Simulation summary

According to LDA, a neutral Sb-on-P antisite in Al4PSb3 (space group R3m) (32-atom cell) has a computed largest energy gap near the Fermi level of 0.305 eV and a computed HOMO-LUMO energy gap ΔEHL of 0.305 eV.

According to PBEsol+D3(BJ), CuGaO6Si2 (space group R3) has a computed largest energy gap near the Fermi level of 0.914 eV and a computed HOMO-LUMO energy gap ΔEHL of 0.385 eV.

According to r2SCAN, Ag2Cl4Zn (space group I-4) has a computed largest energy gap near the Fermi level of 2.681 eV and a computed HOMO-LUMO energy gap ΔEHL of 2.681 eV.

According to PBEsol+D3, BGaPSb (space group P3m1) has a computed largest energy gap near the Fermi level of 0.648 eV and a computed HOMO-LUMO energy gap ΔEHL of 0.648 eV.

According to vdW-DF, a niobium substitutional on hafnium (Nb_Hf) in HfS6Zr2 (space group R-3) (1 in 4) has a computed largest energy gap near the Fermi level of 0.691 eV and a computed HOMO-LUMO energy gap ΔEHL of 0.000 eV.

At the HSE06 level, Ca2KRbSb2 (space group P4mm) shows a computed largest energy gap near the Fermi level of 2.119 eV and a computed HOMO-LUMO energy gap ΔEHL of 2.119 eV.

As measured, Bi2Se3 (R-3m) has a band gap of 0.27 eV (tetradymite, 298 K). According to HSE06+D3(BJ), rhombohedral Bi2Se3 has a computed largest energy gap near the Fermi level of 0.576 eV and a computed HOMO-LUMO energy gap ΔEHL of 0.576 eV.

According to rVV10, a neutral As interstitial in As2OS2 (space group P1) (30-atom cell) has a computed largest energy gap near the Fermi level of 0.523 eV and a computed HOMO-LUMO energy gap ΔEHL of 0.000 eV.

At the HSE06 level, Bi substituting for Cd (site 1 of 3) in Cd2ZnTe3 (space group C2) (8.33% Bi) shows a computed largest energy gap near the Fermi level of 1.373 eV and a computed HOMO-LUMO energy gap ΔEHL of 0.000 eV.

In experiments on undoped P2SiZn (chalcopyrite, I-42d), the band gap is 2.07 eV (298 K, pseudodirect, possibly indirect). At the HSE06 level, a ruthenium substitutional on silicon (Ru_Si) in chalcopyrite P2SiZn (25% Ru) shows a computed largest energy gap near the Fermi level of 0.906 eV and a computed HOMO-LUMO energy gap ΔEHL of 0.906 eV.

At the GW (G0W0 from r2SCAN) level, ClSSrTl (space group R3m) shows a computed largest energy gap near the Fermi level of 4.127 eV and a computed HOMO-LUMO energy gap ΔEHL of 4.127 eV.

According to GW (G0W0 from r2SCAN), a molybdenum substitutional on rhenium (Mo_Re) in Li5N4Re (space group Pmmn) (1 in 4) has a computed largest energy gap near the Fermi level of 3.153 eV and a computed HOMO-LUMO energy gap ΔEHL of 1.300 eV.

According to HSE06, Al3As2B3P4 (space group P3m1) has a computed largest energy gap near the Fermi level of 0.991 eV and a computed HOMO-LUMO energy gap ΔEHL of 0.991 eV.

At the DD-RSH-CAM level, O3SeZn (space group Pnma) shows a computed largest energy gap near the Fermi level of 6.407 eV and a computed HOMO-LUMO energy gap ΔEHL of 6.407 eV.

When Bi4Ge3O12 (I-43d) is measured, the band gap is 4.1 eV (eulytite, 298 K, approximate value). At the B1WC level, Bi4Ge3O12 (space group I-43d) shows a computed largest energy gap near the Fermi level of 4.921 eV and a computed HOMO-LUMO energy gap ΔEHL of 4.921 eV.

When Cu2GeS3 (Cc) is measured, the band gap is 1.59 eV (exciton photoluminescence). At the HSE06 level, Cu2GeS3 (space group Cmc21) shows a computed largest energy gap near the Fermi level of 1.650 eV and a computed HOMO-LUMO energy gap ΔEHL of 1.650 eV.

At the HSE06 level, a chlorine substitutional on iodine (Cl_I) in Br3Cu2HgI (space group P1) (1 in 5) shows a computed largest energy gap near the Fermi level of 1.738 eV and a computed HOMO-LUMO energy gap ΔEHL of 1.738 eV.

At the r2SCAN+rVV10 level, a neutral arsenic vacancy (V_As) in As2Ni4Sb2Zr3 (space group Fmm2) (33-atom cell) shows a computed largest energy gap near the Fermi level of 0.316 eV and a computed HOMO-LUMO energy gap ΔEHL of 0.000 eV.

At the HSEsol level, Al4Ga2InP7 (space group Imm2) shows a computed largest energy gap near the Fermi level of 2.037 eV and a computed HOMO-LUMO energy gap ΔEHL of 2.037 eV.

Experiment gives undoped O2Zr (tetragonal, P42/nmc) a band gap of 5.8 eV. At the HSE06 level, a lead substitutional on zirconium (Pb_Zr) in O2Zr (space group P4_2/nmc) (1 in 8) shows a computed largest energy gap near the Fermi level of 4.339 eV and a computed HOMO-LUMO energy gap ΔEHL of 4.339 eV.

At the HISS level, a neutral Y vacancy (site 1 of 2) in Y3Sc2AlN6 (space group C2/m) (36-atom cell) (remark: doubtful: the moment doesn't fit the electron count, so bands are partly filled on this k-mesh) shows a computed largest energy gap near the Fermi level of 0.910 eV, a computed HOMO-LUMO energy gap ΔEHL of 0.000 eV, a total magnetization of the cell of 2 Bohr magnetons and a largest on-site spin moment of 0.481 Bohr magnetons.

At the r2SCAN level, a magnesium substitutional on indium (Mg_In) (5-fold site) in Cd3In2O6 (space group R3m) (1 in 6) (remark: doubtful: the moment doesn't fit the electron count, so bands are partly filled on this k-mesh) shows a computed largest energy gap near the Fermi level of 0.665 eV and a computed HOMO-LUMO energy gap ΔEHL of 0.000 eV.

At the HSE06 level, Al substituting for Ga (site 1 of 3) in Ga7Te10 (space group R32) (1 in 14) shows a computed largest energy gap near the Fermi level of 1.638 eV and a computed HOMO-LUMO energy gap ΔEHL of 1.638 eV.

At the r2SCAN+D3(BJ) level, a hafnium substitutional on lanthanum (Hf_La) in Br2La2Si (space group P-3m1) (1 in 18) shows a computed largest energy gap near the Fermi level of 0.406 eV and a computed HOMO-LUMO energy gap ΔEHL of 0.000 eV.